With GGA-PBE, we obtain for hexagonal GeSiO₄ in P6₃ (pressurized to 3 GPa) a mean electron mass of 0.54 m_e.
With DFT-LDA, we obtain for tetragonal SrCaSn₂O₆ (strontium calcium tin oxide) in P4/mmm an energy of formation of -2.5 eV/atom.
Calculations on a sheet of SnTe (tin telluride) with DFT-LDA yield a calculated smallest direct gap of 0.658 eV.
Calculations on NaCl-type AlP with DFT-LDA yield a density of states within about 0.2 eV of the Fermi level of 0.329 states/eV per atom and a mean Fermi velocity of 6.662 10⁵ m/s.
Calculations on orthorhombic Sr₂RuO₂S₂ in Imm2 with vdW-DF-C09 yield a calculated band gap of 0.0 eV.
Calculations on wurtzite GaN in P63mc with GW (G0W0@PBE) yield a calculated band gap of 3.1 eV. As measured, it has a band gap of 3.45 eV (hexagonal).
Calculations on trigonal NbMoN₂ (niobium molybdenum nitride) in P3̄m1 with GGA-PBEsol yield a volume of 10 Å³/atom.
Calculations on Sr2TaSnO6 in P4/mmm (at 5 GPa) with LAK yield a density of states within about 0.2 eV of the Fermi level of 0.344 states/eV per atom.
With r²SCAN, we obtain for tetragonal ZrTiO₄ (zirconium titanium oxide) in I4̄m2 a volume of 13 Å³/atom.
Calculations on tetragonal intermetallic RhCoAl₂ in P4/mmm (uniaxial strain ε = +0.75% along [100]) with GGA-PBE yield a lattice constant c of 2.938 Å, a density of 7.056 g/cm³, a mean distance to the nearest neighbour of 2.538 Å, a shortest distance from Al to its first shell of neighbours of 2.538 Å, a longest distance from Al to its first shell of neighbours of 2.553 Å and a mean transverse strain of -0.188 %.
With PET-OMat-S (machine-learned potential), we obtain for rhombohedral TiTaCSi in R3m a bulk modulus of 173 GPa.
Calculations on rock-salt ZnTe with WC yield a density of states within about 0.4 eV of the Fermi level of 0.392 states/eV per atom and an energy relative to the wurtzite structure of 149.8 meV/atom.
Calculations on a sheet of YSnSbS4 with WC (remark: doubtful) yield an electron affinity of 4.8 eV.
Calculations on orthorhombic InFeO₂ (indium iron oxide) in Fddd with PBE+U yield a net moment of 0.0 μB/atom.
With r²SCAN, we obtain for monoclinic MgVAsO₆ in Cm (uniaxial strain ε = +0.75% along [001]) a longest distance from As to its first shell of neighbours of 1.865 Å and a mean transverse strain of -0.312 %.
With GGA-PBEsol, we obtain for YNbO4 in P21 (+1.5% uniaxial strain along [001]) a calculated smallest direct gap of 3.000 eV. In the lab, unstrained YNbO4 (monoclinic fergusonite, C2/c) shows a band gap of 4.55 eV (powder, UV-vis diffuse reflectance).